DFT results

- copper antimonide (CuSb) (P2_1/m), pressurized to 2 GPa: PBEsol theoretical band gap 0.00 eV
- Ca3WO6 (P21/c): r²SCAN (remark: doubtful) directionally averaged hole effective mass (harmonic mean) 4.001 m0
- Mg3S2Se (R3m): PBEsol formation energy per atom -1.35 eV/atom
- strontium nitride (SrN6) (P2_1/m), +1.5% axial strain along [100] at fixed cross-section: r²SCAN average nearest-neighbour interatomic distance 1.395 Å, distance from strontium to the closest atom in its first coordination shell 2.711 Å, largest Sr–ligand distance in the first coordination shell 2.982 Å
- HfLi4Zn (F-43m): RPA@r2SCAN formation energy per atom 0.25 eV/atom
- Sn2PbCdSe4 (Cmmm): PBEsol B0 59 GPa
- AgSbH6 (I4/mmm): MS2 density of states within about 0.4 eV of the Fermi energy 0.123 states/eV per atom
- Ba5AuZn4 intermetallic (P4/mmm): AM05 density of states within about 0.2 eV of the Fermi energy 0.803 states/eV per atom
- VSeTe (P-3m1), in the unit cell of MoSeTe: r2SCAN+D3(BJ) density of states within about 0.4 eV of the Fermi energy 0.344 states/eV per atom, spin polarisation near the Fermi level 2.39 %, largest atomic spin magnetic moment 1.201 μB
- Sc6Bi2SbTe3 (C2/m): HSE06 density of states within about 0.4 eV of the Fermi energy 0.450 states/eV per atom
- Fe7Sn7F34 (C2/m): PBEsol0 (remark: not the ground state) largest atomic spin magnetic moment 4.195 μB
- SrCaSnGeSe4 (P-1): r²SCAN formation energy per atom -1.24 eV/atom
- Mn2Pd4InSn intermetallic (R-3m), ferromagnetic: PBEsol mean atomic volume 15.7 Å³ per atom
- Nb3GaN (Cmcm), -1.6% biaxial strain in the (001) plane: r²SCAN largest Nb–ligand distance in the first coordination shell 2.181 Å, out-of-plane strain normal to (001) 1.240 %
- VPd3 intermetallic (Pm-3m), +4.5% axial strain along [001] at fixed cross-section: WC (remark: doubtful) average Fermi velocity 2.056 10⁵ m/s
- Mg2Ni3Si Laves phase, -1% strain applied along the [0001] axis: r²SCAN cell parameter a 4.959 Å, unit-cell edge length c 10.86 Å, mass density 5.448 g/cm3, average nearest-neighbour interatomic distance 2.428 Å, distance from nickel to the closest atom in its first coordination shell 2.307 Å, largest Ni–ligand distance in the first coordination shell 2.830 Å; vs measured: unstrained Mg2Ni3Si (R-3m): a = 5.004, c = 11.089 Å
- Ta5Hf4Ni intermetallic (P4/mmm): PET-OMat-S (machine-learned potential) mean atomic volume 19.2 Å³ per atom
- calcium tin oxide (CaSn2O5) (C2/c): v2-sregTM directionally averaged hole effective mass (harmonic mean) 2.164 m0
- V2Pt3 intermetallic (Cmcm): PBEsol theoretical band gap 0.00 eV
- AlGa3Si4O14 (P1): HSE06+BSE electron–hole binding energy of the lowest direct excitonic state 0.801 eV, BSE refractive index at 589 nm 1.718
- tantalum niobium nickel silicide (TaNb3Ni2Si4) (Cm): r²SCAN density of states within about 0.2 eV of the Fermi energy 0.240 states/eV per atom
- molybdenum cobalt germanide (Mo2CoGe) (F-43m): WC density of states within about 0.2 eV of the Fermi energy 0.732 states/eV per atom, average Fermi velocity 2.776 10⁵ m/s, spin polarisation near the Fermi level 59.42 %, largest atomic spin magnetic moment 0.729 μB
- Ga6P2AsSb3 (P3m1): rSCAN (remark: doubtful: the cell isn't fully relaxed) theoretical band gap 0.00 eV
- lithium hydrogen selenide (Cc): HSE06+BSE median photon energy of the optical transitions 6.292 eV